First-principles data

r2SCAN predicts that V2NbTa4 (space group Cmmm, orthorhombic) has an electronic DOS in a window of about ±0.4 eV centered on the Fermi energy of 0.903 states/eV per atom, a highest Gamma-point phonon wavenumber of the calculated cell of 327.1 cm⁻¹ and an alloy formation enthalpy from the P6/mmm parent compounds Ta4V3 and Ta4Nb3 of -2.637 meV per atom.

PET-MAD-S 1.6 (machine-learned potential) gives Zn5CdS4Se2 (space group P3m1, trigonal) (+1.12% shear strain between [11-20] and [1-100]) (remark: without LO-TO splitting) a highest phonon wavenumber at q = 0 (without LO–TO splitting) of 335 cm⁻¹.

PBEsol gives DyV2O6 (space group P-31m) a cell volume per atom of 11.4 Å³ per atom.

PBEsol gives In2Ga2P3Sb (space group Cmm2) a Debye temperature ΘD from the average sound velocity of 298.8 K.

r2SCAN gives Ta3Mn (space group P4/mmm) a cell volume per atom of 16.2 Å³ per atom.

r2SCAN predicts that TiMoSSe3 (space group P3m1) (+1.6% biaxial strain in the (0001) plane, other dimensions held) has an electronic DOS in a window of about ±0.2 eV centered on the Fermi energy of 0.357 states/eV per atom.

HSE06 predicts that BiInO4 (space group P2/c, monoclinic) (+1.5% biaxial strain in the (001) plane) has a cell volume per atom of 13.2 Å³ per atom.

PET-MAD-S 1.6 (machine-learned potential) predicts that Zn2Cu2Ca3P4 (space group P-3m1, trigonal) (-3% uniaxial strain along [0001]) has a softest optical mode frequency at q = 0 (negative if unstable) of 61.30 cm⁻¹.

r2SCAN gives Cs2Na2Mg4As3P (space group I4mm) (at 8 GPa) an εs of 11.3.

HSE06 gives LiRb5O6 (space group Imm2, orthorhombic) a cell volume per atom of 21.5 Å³ per atom.

PET-MAD-S 1.6 (machine-learned potential) predicts that ZnSnS2 (space group P3m1, trigonal) (remark: without LO-TO splitting) has a highest phonon wavenumber at q = 0 (without LO–TO splitting) of 317 cm⁻¹.

PBEsol gives Ti7Ge (space group Pm-3) (remark: without LO-TO splitting) a highest phonon wavenumber at q = 0 (without LO–TO splitting) of 297 cm⁻¹.

r2SCAN gives rock-salt strontium oxide (at 4 GPa) a CBM effective mass of 0.50 m₀. Measurements on SrO (Fm-3m) at ambient pressure find an electron mass of 0.77 m_e (polaron, Hall mobility).

PBEsol gives AlZnPd4Zr2 (space group P-3m1, trigonal) a ΔEf of -0.75 eV per atom.

rMS-RPBEl predicts that CaLa2Te3 (space group P-3m1) has a cell volume per atom of 34.0 Å³ per atom.

r2SCAN gives KIO3 (space group P63) a cell volume per atom of 24.2 Å³ per atom. In the lab, KIO3 (P1) shows a volume of 17.78 Å³/atom (diffraction).

GW (G0W0@HSE06) predicts that sodium hexafluoroniobate (space group Fm-3m, cubic) (on the lattice of InNbF6) has a calculated Eg (direct) of 11.43 eV.

PBEsol gives BiSb3Nb4O16 (space group P1, triclinic) (remark: doubtful: the cell isn't fully relaxed) a ΔEf of -2.15 eV per atom.

PBEsol gives germanium (space group P2_1/m, monoclinic) a cell volume per atom of 23.6 Å³ per atom. When Ge (Fd-3m) is measured, the volume is 22.64 Å³/atom (298 K, diffraction).

r2SCAN gives Ag2SrI4 (space group C2/m) a ΔEf of -1.13 eV per atom.

PBEsol predicts that WHf2Si6 (space group C222, orthorhombic) has a ΔEf of -0.54 eV per atom.

PBEsol predicts that Al8La3Ca (space group P3m1, trigonal) has a softest optical mode frequency at q = 0 (negative if unstable) of 87.97 cm⁻¹, a phonon contribution to the basal-plane electrical resistivity at 300 K of 66.95 micro-ohm cm, an e-ph resistivity at 300 K (I ∥ c) of 65.42 micro-ohm cm, a dimensionless electron–phonon coupling λel-ph of 0.448 and an electron MFP at 300 K of 3.851 nm.

r²SCAN+D4 gives Cu2SiO4 (space group I-42d, tetragonal) (+0.8% biaxial strain in the (001) plane) an electronic DOS in a window of about ±0.4 eV centered on the Fermi energy of 0.415 states/eV per atom, a near-EF spin polarization of -78.53 %, a maximum atom-resolved spin moment of 0.703 Bohr magnetons, a strain energy Es of 0.331 meV per atom and a mean in-plane stress σ∥ (positive = tensile) of 0.507 GPa.

HSE06 predicts that Sc5TiW2Zn4 (space group I4mm) has a ΔEf of -0.08 eV per atom.

PBEsol+D4+SOC predicts that Cd3STe2 (space group Imm2) has a calculated Eg (direct) of 0.385 eV.

PBEsol predicts that PbSrBa2Te2S2 (space group P2/m, monoclinic) has a Voigt–Reuss–Hill shear modulus of 22.62 GPa, a VRH Young's modulus of 57.37 GPa, a highest Gamma-point phonon wavenumber of the calculated cell of 176.2 cm⁻¹, a Poisson's ratio (Hill) of 0.268, a polycrystalline longitudinal sound velocity of 3.622 km/s and a speed of sound (shear waves, polycrystal) of 2.038 km/s.

r2SCAN predicts that In3MoNb2Hf6 (space group Cmmm, orthorhombic) has a softest optical mode frequency at q = 0 (negative if unstable) of 58.43 cm⁻¹.

N12-SX predicts that Re3Se4Te2 (space group P-3m1) (remark: doubtful) has a maximum atom-resolved spin moment of 1.207 Bohr magnetons.

HISS predicts that SnPt2TiCa (space group I-4m2, tetragonal) has a softest optical mode frequency at q = 0 (negative if unstable) of 75.54 cm⁻¹.

mBEEF predicts that IrCr3Zr2 (space group R-3m, rhombohedral) (on the lattice of Zr2V3Ir) has an electronic DOS in a window of about ±0.2 eV centered on the Fermi energy of 1.190 states/eV per atom.

DD-RSH-CAM predicts that Mg2BaS3 (space group Immm, orthorhombic) has a calculated band gap Eg of 3.58 eV.

PET-OMat-S+D3(BJ) (machine-learned potential) gives Ga3InTe3Se (space group P3m1, trigonal) (-1.5% biaxial strain in the (0001) plane) a strain energy Es of 3.595 meV per atom and a mean in-plane stress σ∥ (positive = tensile) of -1.329 GPa.